Task: estimate the PBE result for tetragonal calcium tungsten oxide(001) surface (5.8 Å film).
Answer: surface energy per unit area 0.38 J/m2

Task: estimate the PBE result for a (010)-oriented surface of yttrium scandium nitride (YSc4N5) (space group Immm) (4.6 Å film).
Answer: surface energy per unit area 1.05 J/m2

In experiments on H2MnO2 (P-3m1), the volume is 8.20 Å³/atom (300 K, diffraction).
Q: What does rev-vdW-DF2 give for pyrochroite H2MnO2 (space group P-3m1) (remark: not the ground state)?
A: The mean atomic volume is 8.8 A^3/atom.

Task: estimate the PBE result for a neutral yttrium-on-aluminum antisite (Y_Al) in yttrium aluminum silicide (YAlSi) (space group Cmcm) (36-atom cell).
Answer: density of states N(E) averaged over approximately EF ± 0.4 eV 0.368 states/eV per atom

Q: What does PBE+D3 give for neutral interstitial lithium (Li_i) in gamma-magnesium hydride (space group Pbcn) (24-atom cell, H-rich) (remark: doubtful: it includes the strain energy of another functional's geometry)?
A: The defect formation energy is 1.11 eV.

Q: What does HSE06 give for a (10-10) film of Sc2AlN3 (about 8 Å thick ({211} on the underlying cubic axes), with Y for the outermost Sc)?
A: The calculated bandgap is 1.12 eV.

Q: What does PBEsol give for a neutral oxygen vacancy defect (Va_O) in sodium vanadium oxide (NaVO2) (space group C2/m) (under +1.5% of biaxial strain in the (001) plane ({0001} on the underlying hexagonal axes), 36-atom cell) (remark: not the ground state)?
A: The mean radial shift ⟨Δr⟩ of the defect's first neighbours (negative if inward) is -0.060 angstrom and the maximum host-atom displacement is 0.067 angstrom.

Task: estimate the PBE+D3(BJ) result for a neutral aluminum-on-gallium antisite (Al_Ga) in indium gallium aluminum arsenide (InGaAlAs3) (space group P3m1) (24-atom cell).
Answer: calculated largest Eg near the Fermi energy 0.338 eV and calculated gap between the highest occupied and lowest unoccupied levels 0.338 eV

Task: estimate the r2SCAN result for tantalum dioxide(110) surface (space group I4_1/amd) (4.3 Å film).
Answer: density of states N(E) averaged over approximately EF ± 0.2 eV 0.359 states/eV per atom

Q: What does PBEsol give for a neutral titanium vacancy defect (Vac_Ti) in a sheet of TiSSe (36-atom cell)?
A: The geometric thickness (center to center of the outermost atoms) is 3.062 angstrom, the mean radial shift ⟨Δr⟩ of the defect's first neighbours (negative if inward) is 0.093 angstrom and the maximum host-atom displacement is 0.268 angstrom.

Q: What does PBE give for L12 TiZn3 (space group Pm-3m)?
A: The density of states N(E) averaged over approximately EF ± 0.4 eV is 0.695 states/eV per atom.

Experimentally, bulk Th (Fm-3m) has a band gap of 0 eV (a metal, no gap).
Q: What does WC give for face-centered cubic thorium(110) surface (8.8 Å film)?
A: The calculated bandgap is 0.00 eV.

Q: What does PBE+D3(BJ)+SOC give for a (100)-oriented surface of lithium gold oxide (LiAuO) (space group I4/mmm) (4.6 Å film) (remark: doubtful: it includes the strain energy of another functional's geometry)?
A: The surface energy per unit area is 1.82 J/m2.

In the lab, bulk BN (hexagonal, P63/mmc) shows a band gap of 6.4 eV (approximate).
Q: What does revPBE give for wurtzite boron nitride(11-20) surface (3.8 Å film)?
A: The calculated bandgap is 2.23 eV.

Task: estimate the HSE03 result for ordered InP0.4As0.2Sb0.4(010) surface (space group Cm) (8.7 Å film).
Answer: ionization potential 5.18 eV

Task: estimate the LDA result for a (010)-oriented surface of Ir5CoAl6 intermetallic (space group Cmmm) (19.1 Å film) (remark: doubtful).
Answer: work function 5.14 eV

Task: estimate the PET-MAD-S 1.6+D3(BJ) (machine-learned potential) result for substitutional tin on the indium site (Sn_In) (next to 4 Sb) in In3Ga3P2Sb4 (space group P2) (1 in 6).
Answer: substitutional energy 0.51 eV

Task: estimate the PET-OMat-S (machine-learned potential) result for SnSi2Ge3(010) surface (space group Imm2) (12.1 Å film, hydrogen-capped).
Answer: surface energy γ relative to the bulk crystal and gas-phase H2 0.168 J/m2

Task: estimate the MS2 result for ordered Sc0.5In0.5N (space group P4/mmm).
Answer: Debye characteristic temperature from elastic data 631.2 K

Q: What does PBE give for O substituting for N (site 4 of 4) in GeSi2N4 (space group R3m) (1 in 16)?
A: The unit-cell parameter a is 5.617 angstrom, the c is 14.09 angstrom, the avg. dopant–NN distance (4 neighbors) is 1.969 angstrom and the relative change in volume per atom is 1.659 %.

Measurements on the (10-10) surface of Ru (P63/mmc) find a work function of 4.6 eV (single crystal, (10-10) face, recommended from several methods).
Q: What does PW91 give for ruthenium metal(10-10) surface (11.6 Å film)?
A: The work function is 4.65 eV.

Q: What does PBEsol give for substitutional cadmium on the mercury site (Cd_Hg) in potarite (PdHg) (space group P4/mmm) (1 in 16)?
A: The substitutional energy is -0.41 eV.

Task: estimate the PBEsol result for a neutral I vacancy in Mg2AsI (space group P3m1) (under -0.75% of biaxial strain in the (0001) plane (on the ordered crystal's own axes), 36-atom cell).
Answer: mean radial shift ⟨Δr⟩ of the defect's first neighbours (negative if inward) -0.630 angstrom and maximum host-atom displacement 0.665 angstrom

Task: estimate the MACE-MPA-0 (machine-learned potential) result for a neutral oxygen vacancy defect (Vac_O) (site 2 of 2) in barium lead niobium oxide (BaPbNb2O6) (space group P4/mmm) (30-atom cell, from the pure elements).
Answer: defect formation energy 4.54 eV

Q: What does r²SCAN+D3(BJ)-ATM give for a (11-20)-oriented surface of zirconium tantalum niobium nitride (ZrTaNb2N4) (space group P3m1) (4.5 Å film)?
A: The density of states N(E) averaged over approximately EF ± 0.2 eV is 0.645 states/eV per atom.

Task: estimate the HSE06@PBE result for the (11-20) surface of Na2PdC2 (space group P-3m1) (4.5 Å film).
Answer: CBM depth below vacuum 1.82 eV

Q: What does PBEsol give for L10 NiFe(110) surface (3.5 Å film)?
A: The mean distance to the closest neighbouring atom is 2.392 angstrom, the film thickness (nucleus to nucleus) is 1.688 angstrom and the separation of the closest pair of atoms is 2.369 angstrom.

Task: estimate the r2SCAN result for L11 PtCu(10-10) surface (4.7 Å film).
Answer: calculated bandgap 0.00 eV

Q: What does MACE-MPA-0 (machine-learned potential) give for a (111)-oriented surface of Ag3Pd intermetallic (space group Pm-3m) (9.4 Å film)?
A: The surface energy per unit area is 0.84 J/m2.

Task: estimate the PBE result for Al3PAs2(010) surface (space group Cc) (11.9 Å film).
Answer: ionization potential 5.55 eV

Q: What does PET-MAD-S 1.6+D3(BJ) (machine-learned potential) give for ordered Al0.125Ga0.875N (space group P3m1)?
A: The formation enthalpy is -0.85 eV/atom.

In the lab, Ag (P63/mmc) shows a volume of 18.04 Å³/atom (diffraction).
Q: What does RPBE give for 4H-Ag (space group P63/mmc)?
A: The mean atomic volume is 18.7 A^3/atom.